Simulation summary

Within PBEsol, Sn substituting for Sb in a sheet of BiSbTe3 (1 in 4) is found to have an a-axis length of 4.279 angstrom, a lattice parameter b of 7.417 angstrom, a geometric thickness (center to center of the outermost atoms) of 7.479 angstrom, a mean distance between the dopant and its 6 nearest neighbours of 3.062 angstrom and a ΔA_atom/A_atom of -0.077 %.
LaY3O6 (P3m1) was studied in r2SCAN, where its a-axis length equals 3.731 angstrom and its c-axis length equals 11.83 angstrom.
hexagonal-diamond Ge (P63/mmc) (under +1.5% of biaxial strain in the (0001) plane) was studied in PBEsol, where its a-axis length equals 4.068 angstrom and its c-axis length equals 6.570 angstrom. As measured, Ge (P63/mmc) has a = 3.986, c = 6.577 Å (nanostructure, synchrotron X-ray diffraction).
Within r2SCAN, C incorporated on the N sublattice in 2H-aluminum nitride (C doping level: 25%) is found to have an a-axis length of 3.107 angstrom, a c-axis length of 5.189 angstrom, a mean distance between the dopant and its 4 nearest neighbours of 1.997 angstrom and a volumetric strain based on volume per atom of 4.452 %.
Sb incorporated on the S sublattice (next to 3 Hf) in Hf2NbS2Te4 (No. 156) (1 out of 8) was studied in PBE+D3(BJ), where its a-axis length equals 3.684 angstrom, its c-axis length equals 19.20 angstrom, its mean distance between the dopant and its 3 nearest neighbours equals 2.829 angstrom and its volumetric strain based on volume per atom equals 0.475 %.
As substituting for Ge (next to 4 Ge) in Ge3C (P-3m1) (1 in 24) was studied in PBE, where its a-axis length equals 3.668 angstrom, its c-axis length equals 12.29 angstrom, its mean distance between the dopant and its 4 nearest neighbours equals 2.439 angstrom and its volumetric strain based on volume per atom equals 0.626 %.
Pb incorporated on the In sublattice in zinc-blende indium(III) phosphide (No. 216) (1 out of 27) was studied in PBEsol, where its a-axis length equals 5.898 angstrom, its mean distance between the dopant and its 4 nearest neighbours equals 2.664 angstrom and its volumetric strain based on volume per atom equals 1.006 %.
Within PBE, Ge5Si (No. 146) is found to have an a-axis length of 6.975 angstrom and a c-axis length of 19.88 angstrom.
In substituting for Ti (6-fold site) in Pb3ZrTi2O9 (Pm) (1 in 4) was studied in PBEsol, where its a-axis length equals 5.890 angstrom, its lattice parameter b equals 3.965 angstrom, its c-axis length equals 9.020 angstrom, its mean distance between the dopant and its 6 nearest neighbours equals 2.157 angstrom and its volumetric strain based on volume per atom equals 3.759 %.
Within PBEsol, Mn incorporated on the Cu sublattice in NiCu3 (No. 221) (Mn doping level: 4.17%) is found to have an a-axis length of 3.542 angstrom, a mean distance between the dopant and its 12 nearest neighbours of 2.512 angstrom and a volumetric strain based on volume per atom of 0.482 %.
Within PBEsol, O incorporated on the P sublattice in NbAsP (No. 12) (1 out of 12) is found to have an a-axis length of 9.104 angstrom, a lattice parameter b of 3.327 angstrom, a c-axis length of 7.534 angstrom, a mean distance between the dopant and the closest atom of 1.750 angstrom and a volumetric strain based on volume per atom of -1.359 %.
Within r2SCAN, Ga incorporated on the Sn sublattice in SnSi5Ge6 (No. 5) (1 out of 4) is found to have an a-axis length of 12.56 angstrom, a lattice parameter b of 5.626 angstrom, a c-axis length of 7.925 angstrom, a mean distance between the dopant and its 4 nearest neighbours of 2.439 angstrom and a volumetric strain based on volume per atom of -0.953 %.
Within r2SCAN, Bi substituting for Sn in SnGeO4 (P-421m) (1 in 4) is found to have an a-axis length of 4.630 angstrom, a c-axis length of 6.196 angstrom, a mean distance between the dopant and its 6 nearest neighbours of 2.167 angstrom and a volumetric strain based on volume per atom of 3.412 %.
Within PBE, As incorporated on the O sublattice (site 3 of 5) in Zn3Mg2O5 (No. 160) (1 out of 20) is found to have an a-axis length of 3.290 angstrom, a c-axis length of 40.69 angstrom, a mean distance between the dopant and its 4 nearest neighbours of 2.318 angstrom and a volumetric strain based on volume per atom of 3.562 %.
In substituting for Ge (site 2 of 2) in HfZrGe2O8 (C2) (1 in 4) was studied in r2SCAN, where its a-axis length equals 7.013 angstrom, its lattice parameter b equals 10.54 angstrom, its c-axis length equals 4.963 angstrom, its mean distance between the dopant and its 4 nearest neighbours equals 2.034 angstrom and its volumetric strain based on volume per atom equals 3.954 %.
Within PBEsol, VZrTe8 (No. 89) is found to have an a-axis length of 6.415 angstrom, a c-axis length of 6.881 angstrom, a density ρ of 6.820 g cm⁻³, a mean nearest-neighbour (NN) spacing of 2.823 angstrom and an average distance from Te to its 3 nearest neighbors of 2.880 angstrom.
Within PBEsol, TaZrCN (P3m1) is found to have an a-axis length of 3.062 angstrom, a c-axis length of 5.767 angstrom, a density ρ of 10.58 g cm⁻³, a mean nearest-neighbour (NN) spacing of 2.254 angstrom and an average distance from Ta to its 6 nearest neighbors of 2.235 angstrom.
CoAgSb2 (P-3m1) was studied in LDA, where its a-axis length equals 4.020 angstrom, its c-axis length equals 5.422 angstrom, its density ρ equals 8.980 g cm⁻³, its mean nearest-neighbour (NN) spacing equals 2.596 angstrom and its separation of the closest pair of atoms equals 2.557 angstrom.
Within PBE+D3(BJ), GaIn3Te2Se2 (No. 156) is found to have an a-axis length of 4.112 angstrom and a c-axis length of 16.73 angstrom.
Within PBE+D3(BJ), I incorporated on the S sublattice in Al2SeS (No. 187) (1 out of 18) is found to have an a-axis length of 3.649 angstrom, a c-axis length of 16.10 angstrom, a mean distance between the dopant and its 3 nearest neighbours of 2.767 angstrom and a volumetric strain based on volume per atom of 0.726 %.
Sc substituting for Ta in TaNbC2 (R-3m) (1 in 8) was studied in r2SCAN, where its a-axis length equals 3.169 angstrom, its c-axis length equals 31.02 angstrom, its mean distance between the dopant and its 6 nearest neighbours equals 2.272 angstrom and its volumetric strain based on volume per atom equals 0.396 %.
Within PBE+D3(BJ), Ga incorporated on the W sublattice (next to 3 S and 3 Te) in MoWS3Te (No. 156) (1 out of 6) is found to have an a-axis length of 3.231 angstrom, a c-axis length of 25.17 angstrom, a mean distance between the dopant and its 6 nearest neighbours of 2.715 angstrom and a volumetric strain based on volume per atom of 0.905 %.
zinc-blende CuCl (F-43m) was studied in r2SCAN, where its a-axis length equals 5.358 angstrom. Experimentally, CuCl (F-43m) has a = 5.416 Å (sphalerite, 298 K).
Within PBE+D3(BJ), P incorporated on the Se sublattice in W2S3Se (No. 156) (1 out of 4) is found to have an a-axis length of 3.187 angstrom, a c-axis length of 12.09 angstrom, a mean distance between the dopant and its 3 nearest neighbours of 2.417 angstrom and a volumetric strain based on volume per atom of -1.315 %.